First-principles data

- Pd₇Au₂Bi (#12): r²SCAN+rVV10 total magnetic moment per atom 0.00 μB/atom
- BaSr₂Al₂Si₂ (#71): DFT-r2SCAN total magnetic moment per atom 0.00 μB/atom
- Sillén X1 phase BaBiO₂Br: r²SCAN+rVV10 total magnetic moment per atom 0.00 μB/atom
- NaCl-type scandium monocarbide: r²SCAN+rVV10 total magnetic moment per atom 0.00 μB/atom
- YCo₃ (#166): DFT-PBE total magnetic moment per atom 0.89 μB/atom; vs expt.: saturation moment per atom = 0.3125 μB (polycrystal, 4.2 K, magnetisation isotherms to 10 T)
- Th₄CuAl₇ (#42): DFT-r2SCAN total magnetic moment per atom 0.00 μB/atom
- scandium oxybromide (#59): r²SCAN+rVV10 total magnetic moment per atom 0.00 μB/atom
- YTiRh (P4/nmm): DFT-r2SCAN total magnetic moment per atom 0.00 μB/atom
- KEuO₂ (#166): DFT-r2SCAN (remark: the magnetic order is undecided) total magnetic moment per atom 1.50 μB/atom
- Tl₂AlTeI₃ (#14): r²SCAN+rVV10 total magnetic moment per atom 0.00 μB/atom
- Ag₂CrO₅ (#12): DFT-r2SCAN total magnetic moment per atom 0.00 μB/atom
- Cu₂CdI₄ (#121): optB86b-vdW total magnetic moment per atom 0.00 μB/atom
- NaNbO(SeO₃)₂ (#36): r²SCAN+rVV10 total magnetic moment per atom 0.00 μB/atom
- double perovskite Ba₂ScSbO₆: DFT-r2SCAN total magnetic moment per atom 0.00 μB/atom
- MoNi₆Si (#65): DFT-r2SCAN total magnetic moment per atom 0.00 μB/atom
- CsZnP (P63/mmc): r²SCAN+rVV10 total magnetic moment per atom 0.00 μB/atom